First-principles data

| crystal | symmetry | case | experiment | theory | remark | result |
|---|---|---|---|---|---|---|
| trigonal Pb2SSe | P3m1, No. 156 | - | - | DFT-PBEsol | - | softest optical mode frequency at q = 0 (negative if unstable) 31.62 cm^-1 |
| TbCo4B | P6/mmm | - | - | DFT-PBE | - | ΔHf -0.3 eV atom⁻¹ |
| rhombohedral MgZrBi2 | R-3m, No. 166 | - | - | DFT-PBEsol | - | softest optical mode frequency at q = 0 (negative if unstable) 81.06 cm^-1 |
| hexagonal Fe2CoNi | P-6m2, No. 187 | - | - | SCAN | - | net magnetic moment μ 1.9 μB/atom |
| CuAu-I-type PtMn | - | - | ordered moment 4.3 μB (powder, for Mn, 295 K, neutron diffraction) | DFT-PBEsol | doubtful: the run may have ended in a false, metastable or unconverged electronic or spin state | DOS within ~0.4 eV of EF 0.591 states/eV per atom; maximum site-projected spin moment 3.445 Bohr magnetons |
| monoclinic Mg2TiSn3O10 | Cm, No. 8 | (001) plane strained biaxially by +2.25% | - | DFT-PBE | - | me* 0.43 m₀ |
| tetragonal LaBiAl2O6 | I-42m, No. 121 | - | - | LAK | - | theoretical band gap Eg 3.3 eV |
| monoclinic CoPd2NiGe4 | Pm, No. 6 | - | - | DFT (r2SCAN) | - | DOS within ~0.2 eV of EF 0.287 states/eV per atom |
| 2H-tin(IV) sulfide | P-3m1, No. 164 | (0001) plane strained biaxially by -1.2% | unstrained SnS2 (CdI2 type (C6), P-3m1): smallest direct gap 2.88 eV (direct transition, optical absorption) | revPBE+D3(BJ) | - | theoretical minimum direct band gap 1.532 eV |
| orthorhombic In2AlN2Sb | Imm2, No. 44 | - | - | AM05 | - | softest optical mode frequency at q = 0 (negative if unstable) 64.64 cm^-1 |
| ScAlO3 | C2/m | - | - | DFT-PBEsol | doubtful | direction-averaged hole mass mh (harmonic mean) 2.215 m₀ |
| tetragonal zinc indium telluride | I-4, No. 82 | (001) plane strained biaxially by +1% | unstrained ZnIn2Te4 (I-4): smallest direct gap 1.87 eV (reflectivity) | HSE06@PBE | - | theoretical minimum direct band gap 1.653 eV |
| orthorhombic GeSiCSn | Pmm2, No. 25 | at a pressure of 16 GPa | - | DFT-PBEsol | - | DOS within ~0.2 eV of EF 0.225 states/eV per atom; mean magnitude of the group velocity on the Fermi surface 9.032 10⁵ m/s |
| hexagonal mercuric sulfide | P63mc, No. 186 | - | HgS (F-43m): volume 25.05 Å³/atom (diffraction) | rVV10 | - | mean atomic volume 27 Å³/atom |
| tetragonal BaNbMnBi2 | I-4m2, No. 119 | - | - | SevenNet-0 (machine-learned potential) | - | mean atomic volume 29 Å³/atom |
| monoclinic InGa3Sb4 | Pm, No. 6 | - | Ga0.75In0.25Sb (alloy, F-43m): band gap 0.5 eV (polycrystal, 300 K, electrical and optical) | DFT-PBE | - | theoretical band gap Eg 0.0 eV |
| trigonal Bi2Se | P-3m1, No. 164 | (10-10) plane strained biaxially by +1.2% | - | GFN1-xTB (tight binding) | - | mean atomic volume 29 Å³/atom |
| trigonal WMoS2Se2 | P-3m1, No. 164 | ε_[1-100] = +0.5%, uniaxial | WMoS2Se2 (alloy, P63/mmc): optical gap 1.74 eV (nanostructure, UV-Vis absorbance) | DFT (LDA) | - | theoretical band gap Eg 0.3 eV |
| CsLaAl2Ge2 | Pmm2 | - | - | SevenNet-0 (machine-learned potential) | without LO-TO splitting | highest-frequency Γ mode without LO–TO splitting 316 cm^-1 |
| orthorhombic BaCaHf2O6 | Amm2, No. 38 | - | - | vdW-DF-cx | - | mean atomic volume 14 Å³/atom |
| cubic titanium nitride fluoride | F-43m, No. 216 | - | - | PBE+U | - | mean atomic volume 10 Å³/atom |
| rhombohedral Ba2BiTaO6 | - | ε_[1-100] = -1%, uniaxial | Ba2BiTaO6 (R-3): band gap 3.2 eV (film, 40 nm, optical absorption) | DFT-PBE | doubtful: the cells may differ in a second way, such as a distortion that only some of them made, so their differences needn't come from the stated change | theoretical minimum direct band gap 2.586 eV |
| W2MoS6 | - | sheet | - | HSEsol | - | E_vac − E_CBM 3.8 eV |
| rhombohedral K2ClBr | R-3m, No. 166 | +1% biaxial strain parallel to (0001), zero out-of-plane strain | - | DFT (r2SCAN) | - | theoretical band gap Eg 5.2 eV |
| monoclinic AuScCl4 | C2/m, No. 12 | at a pressure of 6 GPa | - | PET-MAD-S 1.6+D3(BJ) (machine-learned potential) | - | softest optical mode frequency at q = 0 (negative if unstable) -44.01 cm^-1 |
| tetragonal HfTiSe4 | P-4m2, No. 115 | - | - | PET-OMAD-S (machine-learned potential) | - | ΔHf -0.9 eV atom⁻¹ |
| trigonal InGa5N6 | P3m1, No. 156 | - | - | TPSS | - | me* 0.11 m₀ |
| trigonal TaSnS2Se2 | P3m1, No. 156 | (0001) plane strained biaxially by -1.6% | - | optB88-vdW | doubtful | E_strain 5.590 meV per atom |
| trigonal MgZnO2 | P3m1, No. 156 | +3% uniaxial deformation along [0001], cell otherwise fixed | - | vdW-DF-C09 | - | E_strain 5.042 meV per atom; applied uniaxial stress (σ > 0 for tension) 4.532 GPa |
| ScTlS2 | P63/mmc | +5.4% shear strain between [0001] and [1-100] | - | DFT (LDA) | - | me* 0.83 m₀ |
| monoclinic Sc5YN6 | C2/m, No. 12 | - | - | DFT-PBEsol | - | mean atomic volume 12 Å³/atom |
| rhombohedral silver(I) metaphosphate | R3m, No. 160 | - | - | PBEsol+D3 | - | me* 0.43 m₀ |